{"formula": "β-CsCrCl3", "case": "(100)-oriented surface, 18.6 Å film", "xc": "LDA", "remark": "not the ground state", "net spin moment [μ_B/atom]": 0.80}
{"formula": "alpha-TiBr3", "case": "two-dimensional (2D) nanosheet, 1 layer", "xc": "LDA", "net spin moment [μ_B/atom]": 0.25}
{"formula": "VSn4S10", "sg": "C2/m, No. 12", "case": "two-dimensional (2D) nanosheet, 2 layers", "xc": "PBE+D3(BJ)", "net spin moment [μ_B/atom]": 0.07}
{"formula": "bcc Fe", "xc": "r2SCAN", "net spin moment [μ_B/atom]": 2.62, "experiment": "saturation moment per atom 2.22 μB (ground state)"}
{"formula": "FeCoTe2", "sg": "Imm2, No. 44", "case": "(100)-oriented surface, 5.9 Å film", "xc": "RPBE", "remark": "doubtful", "net spin moment [μ_B/atom]": 0.45}
{"formula": "rutile VO2", "sg": "P42/mnm", "xc": "r2SCAN+rVV10", "net spin moment [μ_B/atom]": 0.33}
{"formula": "L12 Fe3Pd", "case": "(111)-oriented surface, 4.3 Å film", "xc": "PBEsol", "net spin moment [μ_B/atom]": 2.25}
{"formula": "Mn3Ga", "sg": "P-6m2, No. 187", "xc": "r2SCAN", "remark": "doubtful", "net spin moment [μ_B/atom]": 0.58, "experiment": "Mn3Ga (D022, I4/mmm): saturation moment per atom 0.26 μB"}
{"formula": "TiFe3Co2", "sg": "Cmmm, No. 65", "case": "(100)-oriented surface, 6.0 Å film", "xc": "AM05", "remark": "doubtful", "net spin moment [μ_B/atom]": 1.61}
{"formula": "MnFePdNi2Pt3", "sg": "Amm2, No. 38", "xc": "PW91", "net spin moment [μ_B/atom]": 1.19}
{"formula": "CoAg", "sg": "R-3m, No. 166", "case": "(11-20)-oriented surface, 6.8 Å film", "xc": "PBE", "net spin moment [μ_B/atom]": 0.89}
{"formula": "FeNi2", "sg": "I4/mmm, No. 139", "case": "(110)-oriented surface, 3.6 Å film", "xc": "PBE", "net spin moment [μ_B/atom]": 1.46}
{"formula": "Ti4CrMoN6", "sg": "C2/m, No. 12", "xc": "LDA", "net spin moment [μ_B/atom]": 0.18}
{"formula": "EuO", "sg": "Fm-3m", "xc": "r2SCAN", "net spin moment [μ_B/atom]": 3.48, "experiment": "saturation moment per atom 3.4 μB (rock-salt)"}
{"formula": "Nb2C", "case": "(10-10)-oriented film, about 8 Å thick, with Ti for the outermost Nb", "xc": "LDA", "net spin moment [μ_B/atom]": 0.00}
{"formula": "Co2CuAl", "case": "(001) film, about 8 Å thick (on the ordered crystal's own axes), with Ti for the outermost Al", "xc": "r2SCAN", "remark": "doubtful", "net spin moment [μ_B/atom]": 0.58}
{"formula": "Fe2CoPt", "sg": "Immm, No. 71", "xc": "LDA", "net spin moment [μ_B/atom]": 1.90}
{"formula": "Co", "case": "(111)-oriented film, about 8 Å thick, with Pd for the outermost Co", "xc": "LDA", "net spin moment [μ_B/atom]": 0.94}
{"formula": "CrF2", "sg": "P21/c", "case": "(001) surface, 9.4 Å film", "xc": "PBEsol", "net spin moment [μ_B/atom]": 1.33}
{"formula": "MnPSe3", "sg": "R-3", "xc": "LDA", "remark": "not the ground state", "net spin moment [μ_B/atom]": 0.91}
{"formula": "FeRh", "case": "(110)-oriented film, about 11 Å thick, with Zr for the outermost Fe", "xc": "PBE", "net spin moment [μ_B/atom]": 1.16}
{"formula": "MgFeO2", "sg": "R-3m, No. 166", "case": "(11-20)-oriented surface, 4.4 Å film", "xc": "PBEsol", "net spin moment [μ_B/atom]": 0.94}
{"formula": "Heusler Ni2MnSn", "sg": "Fm-3m, No. 225", "xc": "r2SCAN", "net spin moment [μ_B/atom]": 1.09, "experiment": "saturation moment per atom 1.012 μB (saturation magnetisation)"}
{"formula": "TiFeS2", "sg": "P-3m1, No. 164", "case": "(10-10)-oriented surface, 11.6 Å film", "xc": "vdW-DF2", "remark": "doubtful", "net spin moment [μ_B/atom]": 0.56}